Simulation summary

[PBE+D3(BJ)] rhombohedral NaHP2O6 (R32, #155): hole effective mass m_h* harmonically averaged over directions = 2.254 m0
[PET-OMat-S (machine-learned potential)] ZrTi3MoN5 (R3m), -2.4% biaxial strain in the (0001) plane: V/N = 10.0 Å³ per atom
[PBEsol] low quartz (SiO2): bulk modulus K = 30 GPa; vs measured: bulk modulus = 38 GPa (α-quartz)
[HSEsol] MgTiGeO5 (Amm2), +3% biaxial strain in the (100) plane: calculated band gap = 4.05 eV
[WC] rhombohedral RhCo4 (R-3m, #166): D(E) averaged from about 0.2 eV below to about 0.2 eV above E_F = 1.275 states/eV per atom, spin polarisation in the vicinity of the Fermi level = -39.89 %, largest single-site spin moment (m_max) = 1.763 μB
[revPBE] orthorhombic Ti2N2ClBr (Pmm2, #25) (remark: doubtful): electron effective mass m* = 0.32 m0
[PBE] tetragonal BaRhAgAs2 (I-4m2, #119): V/N = 23.0 Å³ per atom
[PBEsol] TiTaPt2Si4 (P2/m): D(E) averaged from about 0.2 eV below to about 0.2 eV above E_F = 0.419 states/eV per atom
[LDA] AgAu2Sn (Pmm2): D(E) averaged from about 0.2 eV below to about 0.2 eV above E_F = 0.296 states/eV per atom
[r2SCAN] trigonal PbSi7C8 (P3m1, #156), at 20 GPa: wavenumber of the lowest-lying optical phonon at the Brillouin zone centre (negative if imaginary) = 58.89 cm⁻¹
[MACE-MPA-0 (machine-learned potential)] cubic PbCaTiZrO6 (F-43m, #216): V/N = 13.4 Å³ per atom
[LDA] GeC3O8 (C2), +1% uniaxial strain along [100]: hole effective mass m_h* harmonically averaged over directions = 1.957 m0
[HSE06@PBE] rhombohedral Li2TaNbO6 (R3, #146), under biaxial strain of +1.6% in the (0001) plane: calculated minimum direct band gap = 5.543 eV
[PBEsol] ScIn3C3 (P-6m2): wavenumber of the lowest-lying optical phonon at the Brillouin zone centre (negative if imaginary) = 54.56 cm⁻¹
[PET-OMAD-S (machine-learned potential)] Zr4WC5 (R-3m), +2% biaxial strain in the (0001) plane: V/N = 12.4 Å³ per atom
[SevenNet-l3i5 (machine-learned potential)] orthorhombic TiSiO4 (Pnc2, #30) (remark: without LO-TO splitting): top zone-centre optical mode = 819 cm⁻¹
[SevenNet-0 (machine-learned potential)] rhombohedral ScLuAlInO6 (R3, #146) (remark: without LO-TO splitting): top zone-centre optical mode = 617 cm⁻¹
[PBE] hexagonal KHgSb (P6_3/mmc, #194) (remark: doubtful: the smearing may have much effect on the result): v_t (polycrystal) = 1.397 km s⁻¹, Debye temperature derived from elastic moduli = 139.8 K
[PBE+D4] monoclinic BiSbSe3 (Cc, #9) (remark: doubtful: the gap is so narrow that the bands may be inverted): electron effective mass m* = 0.50 m0
[mBJ] orthorhombic Cu2FeSiTe4 (Fmm2, #42), under biaxial strain of +1.6% in the (001) plane: largest single-site spin moment (m_max) = 3.187 μB
[PBE] double perovskite Sr2MgWO6 (I4/m, #87), under biaxial strain of -1% in the (001) plane: total energy per atom referenced to zero strain = 1.803 meV/atom, avg. in-plane stress (+ = tension) = -2.276 GPa
[PBEsol] TiTaAl2 (Amm2), +2% biaxial strain in the (010) plane, other dimensions held: D(E) averaged from about 0.4 eV below to about 0.4 eV above E_F = 0.679 states/eV per atom, total energy per atom referenced to zero strain = 12.90 meV/atom, avg. in-plane stress (+ = tension) = 6.360 GPa
[PBEsol] monoclinic HfZrTi2O8 (P2, #3): formation energy from the elements = -3.35 eV atom⁻¹
[r2SCAN] fluorite-type CoSi2, under biaxial strain of -1.6% in the (001) plane: D(E) averaged from about 0.2 eV below to about 0.2 eV above E_F = 0.319 states/eV per atom, average v_F = 7.838 10⁵ m/s, total energy per atom referenced to zero strain = 4.195 meV/atom, avg. in-plane stress (+ = tension) = -3.454 GPa
[SCAN] monoclinic In2Si2O7 (C2/m, #12), constrained to the Y2Si2O7 lattice: calculated minimum direct band gap = 2.675 eV
[WC] tetragonal Rb2CaH4 (I4/mmm, #139), under biaxial strain of -2% in the (110) plane (remark: without LO-TO splitting): top zone-centre optical mode = 1194 cm⁻¹
[PBE+U] Cd2SnGeO6 (R3): calculated band gap = 0.84 eV
[PBE] 3C-SiC (F-43m) (remark: doubtful: it includes the strain energy of another functional's geometry): relative energy vs. the R3m polymorph = -1.06 meV/atom
[PBEsol] hexagonal WN (P6_3mc, #186): V/N = 10.0 Å³ per atom; vs measured: WN (P-6m2): volume = 10.23 Å³/atom (diffraction)
[PBE] hcp Ir (P63/mmc), +3% biaxial strain in the (11-20) plane: V/N = 15.1 Å³ per atom; vs measured: unstrained Ir (Fm-3m): volume = 14.15 Å³/atom (diffraction)
[PBE] monoclinic Li2Mn3SbO8 (C2/m, #12): density = 4.539 g/cc, mean distance to the closest neighbouring atom = 1.938 Å, unit-cell edge length a = 10.07 Å, unit-cell parameter b = 6.116 Å, unit-cell edge length c = 6.226 Å, interaxial angle β in the conventional cell = 125.2 °
[r2SCAN+rVV10] rhombohedral AgIn (R-3m, #166), +3% (0001) biaxial strain, out-of-plane dimension fixed: D(E) averaged from about 0.2 eV below to about 0.2 eV above E_F = 0.344 states/eV per atom, average v_F = 12.38 10⁵ m/s